crystal & space group & case & experiment & method & result \\
\hline
monoclinic barium zirconium oxide Ba$_3$ZrO$_5$ & C2 & - & - & DFT-r2SCAN & enthalpy of formation -3.2 eV per atom \\
MgNiGeO4 & Imma & - & - & DFT-HSE06 & calculated VBM–CBM gap 5.0 eV \\
tetragonal manganese hafnium selenide Mn$_2$HfSe$_4$ & P4$_1$22 & - & - & r2SCAN+rVV10 & enthalpy of formation -1.1 eV per atom \\
tetragonal Y-Fe-Ga compound YFe$_4$Ga$_8$ & I4/mmm & - & - & DFT-r2SCAN & enthalpy of formation -0.2 eV per atom \\
triclinic BiCr$_2$Si & P$\bar{1}$ & - & - & r2SCAN+rVV10 & calculated VBM–CBM gap 0.0 eV \\
orthorhombic yttrium iron silicide Y$_2$Fe$_3$Si$_4$ & Cmcm & - & - & DFT-r2SCAN & atomic volume 16 Å³/atom \\
orthorhombic potassium metatitanate & Cmcm & - & - & r2SCAN+rVV10 & G 30 GPa; modulus of elasticity in tension 77 GPa \\
monoclinic InO$_6$SbZr & P2$_1$ & - & - & r2SCAN+rVV10 & calculated VBM–CBM gap 2.0 eV \\
hexagonal mercury zinc oxide HgZn$_2$O$_3$ & P$\bar{6}$2m & - & - & r2SCAN+rVV10 & net magnetic moment μ 0.0 μB/atom \\
trigonal magnesium indium carbide Mg$_2$InC & P3m1 & - & - & DFT-r2SCAN & enthalpy of formation 0.0 eV per atom \\
orthorhombic nickel palladium germanide NiPdGe & Pnma & - & - & DFT-r2SCAN & calculated VBM–CBM gap 0.0 eV \\
Y3MgSn2 & P312 & - & - & DFT-r2SCAN & enthalpy of formation -0.7 eV per atom \\
Ag2O3 & Fdd2 & no spin & Ag2O3 (Fdd2): volume 12.36 Å³/atom (diffraction) & DFT-r2SCAN & atomic volume 13 Å³/atom \\
NaFe5O8 & P-3c1 & - & - & r2SCAN+U & enthalpy of formation -1.7 eV per atom \\
AlIrO3 & P63/mmc & - & - & DFT-r2SCAN & mass per unit volume 8.92 g/cm³; E$_{compound}$ − E$_{competing}$ phases 124 meV per atom; E$_{coh}$ 5.81 eV per atom \\
tetragonal W-Ga compound WGa$_5$ & I4/mcm & - & - & the learned potential PET-MAD, at its own relaxed structure and not DFT's & volume after relaxation with a machine learning potential 18.15 Å³/atom; MLIP formation energy (MLIP-relaxed structures) 0.156 eV per atom; ΔE$_{MLIP}$ vs. competing phases (all phases MLIP-relaxed) 196 meV per atom \\